Calculated properties

Q: What does PBEsol give for YInCu2O4 (space group R-3m) (m/n superlattice, m = 2, n = 2)?
A: The ΔH_f is -1.79 eV per atom.

Task: estimate the SevenNet-0 (machine-learned potential) result for Pd3LiAg2O6 (space group P2/m).
Answer: bulk modulus B 103 GPa

Task: estimate the PBEsol result for ordered Sr0.75Ca0.25O (space group Pm-3m) (uniaxial strain ε = -0.5% along [001]) (remark: without LO-TO splitting).
Answer: top zone-centre optical mode 344 cm⁻¹

Task: estimate the optPBE-vdW result for Pt2SnPdSe8 (space group P-1).
Answer: average volume per atom 23.3 A^3/atom

Task: estimate the MACE-MPA-0 (machine-learned potential) result for ScCd3AlO6 (space group R3m) (P = 16 GPa).
Answer: lowest zone-centre optic mode frequency (negative when imaginary) -34.23 cm⁻¹

Task: estimate the vdW-DF-C09 result for chalcopyrite AgAlS2 (uniaxial strain ε = -1% along [001]).
Answer: average volume per atom 21.0 A^3/atom
Experiment gives unstrained AgAlS2 (I-42d) a volume of 20.80 Å³/atom (diffraction).

Q: What does HSE06 give for 8H-ZnS (space group P63mc) (-3.6% biaxial strain in the (10-10) plane)?
A: The lowest zone-centre optic mode frequency (negative when imaginary) is 31.40 cm⁻¹.

Task: estimate the TASK result for ScAuGe (space group F-43m).
Answer: calculated band gap 0.52 eV

Q: What does r2SCAN give for PtCu3Ag2 (space group P-3m1) (constrained to the NiCu3Ag2 lattice) (remark: without LO-TO splitting)?
A: The top zone-centre optical mode is 254 cm⁻¹.

Task: estimate the rVV10 result for ordered WS1.25Se0.75 (space group P3m1) (remark: without LO-TO splitting).
Answer: top zone-centre optical mode 409 cm⁻¹

Q: What does PET-OMat-S (machine-learned potential) give for Li2GaBS4 (space group I-4)?
A: The average volume per atom is 17.7 A^3/atom.

Q: What does LC-ωPBE give for Li2MgI4 (space group C2/m)?
A: The bulk modulus B is 16 GPa.

Q: What does LAK give for B2 TiRu (space group Pm-3m) (+4.5% [001]/[110] shear strain)?
A: The density of states within about 0.2 eV of the Fermi energy is 0.208 states/eV per atom, the mean Fermi velocity ⟨v_F⟩ is 7.067 10⁵ m/s, the E_strain is 8.803 meV atom⁻¹ and the shearing stress (τ) is 4.197 GPa.

Task: estimate the r2SCAN+rVV10 result for ordered InSbS1.5Te1.5 (space group R-3m).
Answer: calculated band gap 0.00 eV

Task: estimate the revTPSS result for rocksalt HfC (space group Fm-3m) (uniaxial strain ε = +1% along [110]).
Answer: average volume per atom 12.4 A^3/atom

Q: What does HSE06 give for MgAl2SeSTe2 (space group P1)?
A: The calculated band gap is 2.68 eV.